Simulation summary

Ni3Al [Cmmm]; rSCAN (remark: doubtful); Fermi-surface average of vF 2.485 10⁵ m/s
hexagonal chromous sulfide [P63/mmc, hexagonal]; vdW-DF-cx (remark: not the ground state); Fermi-surface average of vF 3.355 10⁵ m/s; spin polarization near EF -4.47 %; highest spin moment of any atom 2.542 μ_B; vs expt.: CrS (monoclinic, C2/c): ordered moment 3.4 μB (for Cr, neutron diffraction)
V2MoFe [Fm-3m]; BLYP (remark: doubtful); Fermi-surface average of vF 2.159 10⁵ m/s
cubic Au2CeIn [Fm-3m, cubic]; AM05 (remark: doubtful); Fermi-surface average of vF 2.238 10⁵ m/s
hcp elemental cadmium [P63/mmc, hexagonal], at 1.5 GPa; rSCAN (remark: doubtful); Fermi-surface average of vF 12.38 10⁵ m/s
hexagonal SnSrZn [P-6m2, hexagonal], on the lattice of SrAgSn; hybrid DFT (HSE06) (remark: doubtful); Fermi-surface average of vF 7.237 10⁵ m/s
L12 GeMn3 [Pm-3m, cubic], +1.6% biaxial strain in the (111) plane; DFT (r2SCAN); Fermi-surface average of vF 3.046 10⁵ m/s; highest spin moment of any atom 3.242 μ_B; energy difference ΔE with respect to the unstrained lattice 5.915 meV atom⁻¹; avg. in-plane stress (+ = tension) 4.063 GPa; vs expt.: unstrained GeMn3 (Pm-3m): ordered moment 0.87 μB (powder, for Mn, saturation magnetisation per Mn)
hexagonal CoNi3 [P-6m2, hexagonal]; DFT (LDA); Fermi-surface average of vF 2.511 10⁵ m/s; spin polarization near EF -76.07 %; highest spin moment of any atom 1.634 μ_B; vs expt.: CoNi3 (Fm-3m): ordered moment 1.9 μB (for Co, neutron diffraction)
hexagonal GeRu [P63/mmc, hexagonal], started as NiAs type; vdW-DF3-opt2 (remark: doubtful); Fermi-surface average of vF 1.953 10⁵ m/s
hexagonal manganese monotelluride [P63/mmc, hexagonal], -1% biaxial strain in the (0001) plane; DFT-PBEsol; Fermi-surface average of vF 3.086 10⁵ m/s; highest spin moment of any atom 3.713 μ_B; energy difference ΔE with respect to the unstrained lattice 1.091 meV atom⁻¹; avg. in-plane stress (+ = tension) -0.752 GPa; vs expt.: unstrained MnTe (NiAs type, P63/mmc): ordered moment 5 μB (for Mn)
La2ZnSi [P4/mmm]; DFT (r2SCAN); Fermi-surface average of vF 3.463 10⁵ m/s
rhombohedral zirconium(IV) telluride [R-3m, rhombohedral]; DFT (r2SCAN); Fermi-surface average of vF 4.305 10⁵ m/s